{"compound": "CsNa2Bi", "space_group": "P-3m1", "method": "PET-OMAD-S (machine-learned potential)", "volume [Å³/atom]": 38.1}
{"compound": "Ru6Co6Cu3Ni", "space_group": "Fmm2", "method": "DFT (PBEsol)", "volume [Å³/atom]": 11.8}
{"compound": "Sc4Cu4Al4InSn3", "space_group": "Immm", "method": "HSE06 hybrid DFT", "volume [Å³/atom]": 18.0}
{"compound": "AlInSi2S6", "space_group": "P312", "method": "rev-vdW-DF2", "volume [Å³/atom]": 20.7}
{"compound": "Ca6SiGeO2", "space_group": "Fm-3m", "method": "DFT-LDA", "volume [Å³/atom]": 19.5}
{"compound": "zinc blende InP", "space_group": "F-43m", "method": "DFT (PBEsol)", "volume [Å³/atom]": 25.4, "lab value": "volume = 25.03 Å³/atom (diffraction)"}
{"compound": "Y5Ir2O12", "space_group": "C2/m", "method": "SevenNet-0 (machine-learned potential)", "volume [Å³/atom]": 13.5}
{"compound": "NiAu4Ag", "space_group": "P4/mmm", "method": "r2SCAN meta-GGA", "volume [Å³/atom]": 16.3}
{"compound": "CsAsH", "space_group": "C2/m", "method": "HSE06 hybrid DFT", "volume [Å³/atom]": 30.5}
{"compound": "La2ZnRhO6", "space_group": "P21/c", "method": "PET-OMat-S (machine-learned potential)", "volume [Å³/atom]": 12.8, "lab value": "volume = 12.50 Å³/atom (diffraction)"}
{"compound": "Au3Cu4", "space_group": "Fmmm", "method": "EAM (force field)", "volume [Å³/atom]": 14.2}
{"compound": "Zr3O2", "space_group": "R-3c", "method": "SevenNet-l3i5 (machine-learned potential)", "volume [Å³/atom]": 14.6}
{"compound": "VMo5", "space_group": "Cmmm", "method": "PET-OMat-S (machine-learned potential)", "volume [Å³/atom]": 15.4}
{"compound": "Ti4NbMoSi2", "space_group": "Pm", "method": "PET-MAD-S 1.6 (machine-learned potential)", "volume [Å³/atom]": 15.3}
{"compound": "CeAgSi2", "space_group": "Cmcm", "method": "DFT (PBEsol)", "volume [Å³/atom]": 18.7}
{"compound": "LaY3Zr4O14", "space_group": "R-3m", "method": "r2SCAN meta-GGA", "volume [Å³/atom]": 13.5}